Crystal & Space group & Case & Functional & Remark & Result & measured \\
\hline
CuMg2GaS4 & Pmn21 & temperature: 300 & Boltzmann equation in r2SCAN & - & mean lattice thermal conductivity in r2SCAN at 300 K 5.55 W/(m K); lattice thermal conductivity in its worst direction at 300 K by the Boltzmann equation in r2SCAN 5.06 W/(m K); ratio of the best direction's lattice thermal conductivity to the worst's at 300 K by the Boltzmann equation in r2SCAN 1.15; mean width of the phonons, as a share of their frequency, at 300 K by the Boltzmann equation in r2SCAN 2.22 %; share of the lattice thermal conductivity that is tunnelling between modes at 300 K by the Boltzmann equation in r2SCAN 3.63 % & - \\
orthorhombic Gd3GaO & Pnma & temperature: 300 & Boltzmann equation in r2SCAN & without scattering by electrons or spins; metallic, and in good metals electrons carry most of the heat; the lattice part leaves out scattering by electrons, so may be too high & mean lattice thermal conductivity in r2SCAN at 300 K 2.15 W/(m K); lattice thermal conductivity in its worst direction at 300 K by the Boltzmann equation in r2SCAN 1.97 W/(m K); ratio of the best direction's lattice thermal conductivity to the worst's at 300 K by the Boltzmann equation in r2SCAN 1.25 & - \\
cubic ZrIrSb & F-43m & temperature: 300 & Boltzmann equation in r2SCAN & - & mean lattice thermal conductivity in r2SCAN at 300 K 19.48 W/(m K); lattice thermal conductivity in its worst direction at 300 K by the Boltzmann equation in r2SCAN 19.48 W/(m K); ratio of the best direction's lattice thermal conductivity to the worst's at 300 K by the Boltzmann equation in r2SCAN 1.00; mean width of the phonons, as a share of their frequency, at 300 K by the Boltzmann equation in r2SCAN 0.30 %; share of the lattice thermal conductivity that is tunnelling between modes at 300 K by the Boltzmann equation in r2SCAN 0.24 % & thermal conductivity = 9.3 W/(m K) (polycrystal, 97% dense, 300 K, laser flash) \\
CdAl4Sb4S & Cm & temperature: 300 & Boltzmann equation in r2SCAN & - & mean lattice thermal conductivity in r2SCAN at 300 K 7.72 W/(m K); lattice thermal conductivity in its worst direction at 300 K by the Boltzmann equation in r2SCAN 6.32 W/(m K); ratio of the best direction's lattice thermal conductivity to the worst's at 300 K by the Boltzmann equation in r2SCAN 1.56; mean width of the phonons, as a share of their frequency, at 300 K by the Boltzmann equation in r2SCAN 0.74 %; share of the lattice thermal conductivity that is tunnelling between modes at 300 K by the Boltzmann equation in r2SCAN 0.61 % & - \\